First-principles data

When Mg2SnZnO4 [P2/m] (at 4 GPa) is calculated with HSE, the longest distance from Zn to its first shell of neighbours is 2.133 Å and the change in volume is -3.003 %.

We ran DD-PBE0 on ordered Hf0.75Ti0.25O2 [Pm-3m] and found that its theoretical smallest direct gap is 2.947 eV.

We ran HSE06+D3 on ZrTiSe2H2Br2 [R3m] (-2.25% biaxial strain in the (0001) plane) and found that its lattice constant a is 3.399 Å, its lattice constant c is 41.50 Å, its density is 5.504 g/cm³, its mean distance to the nearest neighbour is 2.304 Å, its shortest distance from Se to its first shell of neighbours is 2.562 Å and its longest distance from Se to its first shell of neighbours is 2.695 Å.

We ran WC on Sc3AuGa3Ge2 [P-62m] and found that its density of states within about 0.2 eV of the Fermi level is 0.543 states/eV per atom.

When ZnCuCsSe2 [Cmme] is calculated with MACE-MPA-0 (machine-learned potential), the volume is 29.6 Å³/atom.

We ran DD-r2SCANH on HgI [I4/mmm] (-1% biaxial strain in the (001) plane) and found that its theoretical band gap is 2.53 eV. Experiment gives HgI (I4/mmm) a band gap of 2.37 eV (at 300 K, by optical absorption, on a single crystal).

We ran r²SCAN on Ga5N2PAs2 [R3m] and found that its lattice constant a is 3.662 Å, its lattice constant c is 45.13 Å, its density is 5.298 g/cm³, its mean distance to the nearest neighbour is 2.160 Å, its shortest distance from P to its first shell of neighbours is 2.298 Å and its longest distance from P to its first shell of neighbours is 2.319 Å.

We ran SevenNet-0+D3(BJ) (machine-learned potential) on TaNa2CsTeSe3 [Cm] (remark: doubtful: it relaxed to a cell whose proportions differ from the given one's by over 8%) and found that its lowest optical phonon at the zone centre (negative if imaginary) is 27.62 cm⁻¹.

We ran MACE-MPA-0 (machine-learned potential) on VSi [P2_13] and found that its energy of formation is -0.43 eV/atom.

We ran HSE on ordered Cd0.5Hg0.5Se0.25Te0.75 [Ima2] (remark: doubtful: it includes the strain energy of another functional's geometry) and found that its energy relative to the Amm2 order is 8.230 meV/atom.

When W5AlTa4 [P4/mmm] (+2.4% biaxial strain in the (100) plane, other dimensions held) is calculated with r2SCAN+SOC, the density of states within about 0.2 eV of the Fermi level is 0.696 states/eV per atom.

We ran HSE on MnCrNb2 [Fm-3m] and found that its energy of formation is 0.54 eV/atom.

We ran MACE-MPA-0 (machine-learned potential) on Cu3CoTa4Nb4Ti4 [P-43m] and found that its shear modulus (Hill average) is 43.20 GPa, its Young's modulus (Hill average) is 118.7 GPa, its elastic constant C11 is 185.2 GPa, its elastic constant C12 is 141.7 GPa, its elastic constant C44 is 68.23 GPa and its Poisson's ratio (Hill average) is 0.373.

When ordered Mg0.25Cd0.25Hg0.5Te [P4mm] is calculated with HSE (remark: doubtful: it includes the strain energy of another functional's geometry), the energy of formation is -0.35 eV/atom.

We ran PET-OMat-S (machine-learned potential) on Cr4V2C3N3 [P3m1] and found that its elastic constant C44 is 234.4 GPa, its Poisson's ratio (Hill average) is 0.208, its longitudinal speed of sound in a polycrystal is 10.37 km/s, its transverse speed of sound in a polycrystal is 6.294 km/s and its elastic Debye temperature is 1021 K.

We ran DFT-LDA on Ag2SiTe3 [Imm2] and found that its theoretical band gap is 0.00 eV.

When ordered Ga0.875Al0.125S [P3m1] is calculated with rVV10, the bulk modulus is 36 GPa.

When AuMn3Ta2 [P6_3/mmc] is calculated with MACE-MPA-0 (machine-learned potential), the shear modulus (Hill average) is 49.21 GPa, the Young's modulus (Hill average) is 137.2 GPa, the elastic constant C11 is 311.4 GPa, the elastic constant C12 is 229.4 GPa, the elastic constant C13 is 153.4 GPa and the elastic constant C33 is 280.2 GPa.

When ordered Hg0.5Zn0.5S [P6_3mc] is calculated with PET-OMat-S (machine-learned potential), the energy of formation is -0.44 eV/atom.

When ordered Ba0.5Sr0.5LiSF [P4mm] is calculated with DFT-LDA, the volume is 17.5 Å³/atom.

When CdCu2GeTe4 [I-42m] (+2% uniaxial strain along [001], other dimensions held) is calculated with GAM, the energy relative to the unstrained cell is 1.590 meV/atom and the uniaxial stress, positive in tension is 0.951 GPa.

When Sn3Cd4S7 [Imm2] is calculated with PET-OMAD-S (machine-learned potential), the energy of formation is -0.50 eV/atom.

We ran DFT-LDA on Te [Pm-3m] and found that its volume is 31.3 Å³/atom. Measurements on Te (P3221) find a volume of 33.77 Å³/atom (diffraction).

When Ag6Ni [R-3m] is calculated with EAM (force field), the lowest optical phonon at the zone centre (negative if imaginary) is 60.89 cm⁻¹.